Q: What does r2SCAN+U give for MnP<sub>2</sub>O<sub>6</sub> [#15]?
A: The formation energy is -2.43 eV atom⁻¹.

Q: What does r²SCAN give for MgFeGaO<sub>4</sub> [#91]?
A: The bulk modulus B is 190 GPa.

Q: What does r²SCAN give for a (105) slab of ScZr<sub>2</sub>N<sub>3</sub> [#71]?
A: The surface energy γ is 1.97 J/m^2.

Q: What does HSE give for CuMg<sub>2</sub>AlSe<sub>4</sub> [#82]?
A: The mean atomic volume is 24.1 Å^3/atom.

Q: What does r²SCAN give for Hf3O3N2 [Cmcm]?
A: The mean atomic volume is 13.9 Å^3/atom.

Q: What does r2SCAN's bands fitted to HSE06's (with spin-orbit coupling) give for Ca2AsBr [R-3m]?
A: The HSE06+SOC band gap of the bands used is 2.04 eV.

Q: What does r2SCAN+DMFT at 600 K with no U on the anions give for NiSb<sub>2</sub>O<sub>4</sub> [#135]?
A: The optical absorption edge of the insulator at α = 5 μm⁻¹ from dynamical mean-field theory is 3.1 eV, the solar-weighted absorptance of the 200-nm-thick insulator film from dynamical mean-field theory is 7 %, the DMFT-calculated linear absorption coefficient for 633 nm light is 0.0 per μm, the DMFT-calculated reflectivity R at λ = 633 nm is 16 % and the energy gap of the paramagnetic state in the DFT+DMFT calculation of optical properties is 2.5 eV.

Q: What does LDA give for Ru2Si [Pnma]?
A: The magnetic moment per atom is 0.00 μB per atom.

Task: estimate the r2SCAN, at 300 K with vibrations result for KLi3PbO4 [P-1].
Answer: r2SCAN volume at 300 K including vibrational effects 12.60 Å^3/atom
As measured, it has a volume of 12.34 Å³/atom (diffraction).

Task: estimate the r2SCANh result for orthorhombic CaSnO<sub>3</sub>.
Answer: ε(0) 15.6
Experimentally, CaSnO3 (Pnma) has a static permittivity of 14 (perovskite, ceramic, 293 K, at 1 MHz).

Task: estimate the r²SCAN result for a (001) slab of černýite (Cu<sub>2</sub>CdSnS<sub>4</sub>) (remark: may be polar).
Answer: surface energy γ 1.03 J/m^2

Q: What does PBE0 give for Na<sub>2</sub>TiNbSi<sub>2</sub>O<sub>8</sub>(PO<sub>4</sub>) [#9] (remark: without LO-TO splitting)?
A: The highest Γ-point phonon frequency is 1216 cm-1.

Q: What does r2SCAN+U+rVV10 give for Mg<sub>2</sub>VWO<sub>6</sub> [#1] (remark: without LO-TO splitting)?
A: The highest Γ-point phonon frequency is 768 cm-1.

Task: estimate the HSE result for Zn<sub>2</sub>WO<sub>4</sub>(SeO<sub>3</sub>) [#4].
Answer: mean atomic volume 14.6 Å^3/atom

Task: estimate the r²SCAN result for TaSBr [#216].
Answer: modulus of rigidity (G) 29 GPa and Young's modulus E 74 GPa

Q: What does r²SCAN give for a (110) slab of NiIrP [#216] (treated as non-magnetic)?
A: The WF is 5.01 eV.